| crystal | symmetry | case | theory | remark | result | experimental value |
|---|---|---|---|---|---|---|
| HfZrO4 | C2/m | on the lattice of HfTiO4 | GGA-PBEsol | - | mean nearest-neighbour distance 1.986 Å; average of the 6 shortest interatomic distances from the Zr site 2.025 Å | - |
| ordered Sn1.5Ge0.5C | No. 119 | - | LDA | - | formation energy 0.78 eV per atom | - |
| Na2VMn2O7 | No. 2 | - | PBE+U | - | mean atomic volume 12.2 A^3/atom | - |
| FePtNi2 | No. 51 | ε_[100] = +2.4%, uniaxial | GGA-PBEsol | - | mean atomic volume 12.1 A^3/atom | - |
| La2ScAlO6 | R-3 | +1% biaxial strain in the (0001) plane | PET-OMat-S (machine-learned potential) | - | E_strained − E_unstrained 2.689 meV/atom; mean biaxial stress (tension positive) 3.440 GPa | - |
| PbSiCl6 | C2 | - | PBE+D3(BJ) | - | orientationally averaged effective hole mass (harmonic average) 2.215 m₀ | - |
| SnIn2Te4 | - | freestanding sheet, same cell size and shape as SnSc2Te4 | r2SCAN+SOC | - | near-Fermi-level density of states (DOS, window half-width ≈ 0.2 eV) 0.244 states/eV per atom | - |
| Li2Lu | No. 227 | - | WC | - | formation energy 0.16 eV per atom | - |
| Mo | Im-3m | - | PBE+D3(BJ)-ATM+SOC | - | near-Fermi-level density of states (DOS, window half-width ≈ 0.2 eV) 0.610 states/eV per atom; mean carrier speed at the Fermi energy 7.992 10⁵ m/s; Hill-averaged shear modulus GH 127.6 GPa; Young's modulus E in the Hill approximation 331.6 GPa; c11 488.2 GPa; c12 169.1 GPa | shear modulus 122 GPa (bcc), Young's modulus 330 GPa (bcc), C11 460 GPa (bcc), C12 176 GPa (bcc, single crystal, 298 K) |
| Rh2O3(II)-type In2O3 | - | under biaxial strain of +0.5% in the (001) plane | SCAN | doubtful | orientationally averaged effective hole mass (harmonic average) 2.133 m₀ | - |
| GeS2 | No. 137 | under biaxial strain of -4.5% in the (001) plane | PBE+D3(BJ) | - | unit-cell parameter a 3.326 Å; cell length c 11.22 Å; crystallographic density Dx 3.657 g/cm³; mean nearest-neighbour distance 2.215 Å; distance from sulfur to the closest atom in its first coordination shell 2.215 Å; distance from sulfur to the furthest atom in its first coordination sphere 2.215 Å | unstrained GeS2 (P42/nmc): a = 3.469, c = 10.975 Å (powder, Rietveld refinement); unstrained GeS2 (orthorhombic, Fdd2): density 2.94 g/cm³ (287 K) |
| Ti2W3Cu | No. 5 | - | PET-OMAD-S (machine-learned potential) | - | formation energy 0.21 eV per atom | - |
| HfZrN2 | R-3m | -0.75% biaxial strain in the (0001) plane | GGA-PBEsol | - | ε⊥ (normal to the (0001) plane) 0.645 % | - |
| Nb3Mo3Co7 | No. 160 | ε_[0001] = +2%, uniaxial | MACE-MPA-0 (machine-learned potential) | - | mean atomic volume 13.2 A^3/atom | - |
| ordered W0.75Mo0.25O3 | No. 25 | under biaxial strain of +0.75% in the (001) plane | HSE06@PBE | - | calculated bandgap 1.95 eV | - |
| ordered HgS0.5Se0.5 | No. 160 | - | Stillinger-Weber (force field) | - | Hill-averaged shear modulus GH 21.29 GPa; Young's modulus E in the Hill approximation 57.06 GPa; c11 90.87 GPa; c12 45.74 GPa; c13 42.13 GPa; c33 93.57 GPa | - |
| MoWS4 | P-6m2 | - | PBE+D3(BJ) | - | calculated bandgap 0.81 eV | MoWS4 (alloy, P63/mmc): band gap 1.4 eV (photoluminescence at ambient conditions) |
| zinc-blende InSb | No. 216 | - | r²SCAN | doubtful: the gap is so narrow that the bands may be crossed or inverted | calculated lowest direct band-gap energy E_dir 0.016 eV | band gap 0.17 eV (zincblende, 300 K) |
| ordered Ta0.5Nb0.5N | No. 6 | ε_[100] = -1%, uniaxial | GGA-PBEsol | - | mean atomic volume 11.2 A^3/atom | - |
| InBNP | P3m1 | - | PET-MAD-S 1.6+D3(BJ) (machine-learned potential) | - | formation energy -0.28 eV per atom | - |
| VTa2C3 | P-3m1 | - | MACE-MPA-0 (machine-learned potential) | without LO-TO splitting | ω_max(Γ) 634 cm⁻¹ | - |
| Ti2GeSi3 | Amm2 | - | MACE-MPA-0 (machine-learned potential) | - | mean atomic volume 14.6 A^3/atom | - |
| SnGeSb2Te5 | No. 8 | - | GGA-PBEsol | - | unit-cell parameter a 13.48 Å; unit-cell parameter b 6.101 Å; cell length c 9.489 Å; crystallographic density Dx 6.372 g/cm³; mean nearest-neighbour distance 2.904 Å; cell angle beta (conventional cell) 134.2 deg | SnGeSb2Te5 (trigonal, P-3m1): density 6.46 g/cm³ (X-ray density) |
| InGaNSb | Pmm2 | - | PET-OMAD-S (machine-learned potential) | - | lowest zone-centre optic mode frequency (negative when imaginary) 62.34 cm⁻¹ | - |
| zinc-blende Si0.5Ge0.5 | - | under biaxial strain of +1% in the (001) plane | GGA-PBEsol | without LO-TO splitting | ω_max(Γ) 402 cm⁻¹ | Si0.5Ge0.5 (diamond-type random alloy, Fd-3m): highest zone-centre phonon 490 cm⁻¹ (film, 300 K, Raman scattering) |
| CoNiSi | F-43m | on the lattice of PtNiSi | WC | - | near-Fermi-level density of states (DOS, window half-width ≈ 0.2 eV) 1.861 states/eV per atom; mean carrier speed at the Fermi energy 1.717 10⁵ m/s; spin polarization ratio near the Fermi energy -72.41 %; largest local magnetic moment (spin contribution) 1.684 μ_B | - |
| PtPdSi | No. 216 | +3% biaxial strain parallel to (001), zero out-of-plane strain | GGA-PBEsol | - | mean nearest-neighbour distance 2.502 Å; distance from palladium to the closest atom in its first coordination shell 2.502 Å; distance from palladium to the furthest atom in its first coordination sphere 2.502 Å | - |
| Sb2SeTe2 | No. 160 | ε_[11-20] = -1%, uniaxial | PET-OMat-S+D3(BJ) (machine-learned potential) | - | mean atomic volume 29.8 A^3/atom | unstrained Sb2SeTe2 (R-3m): volume 30.32 Å³/atom (302 K, diffraction) |
| Ga2NP | No. 160 | - | GGA-PBEsol | doubtful: the result may have an error that comes from the set-up or the analysis | average Ga-site bond length (first coordination sphere) 2.063 Å | - |
| InGaAlSb3 | Imm2 | - | HSE06@PBE | - | calculated bandgap 0.84 eV | - |
| MoSiC2 | No. 115 | under biaxial strain of +2% in the (001) plane | WC | - | calculated bandgap 0.00 eV | - |
| Ag4HfS4 | I-42m | - | PET-OMAD-S (machine-learned potential) | - | c44 11.53 GPa; Poisson's ratio (Hill) 0.360; vL (polycrystal) 3.555 km/s; polycrystalline transverse sound velocity 1.662 km/s; Debye temperature from elastic constants 198.6 K | - |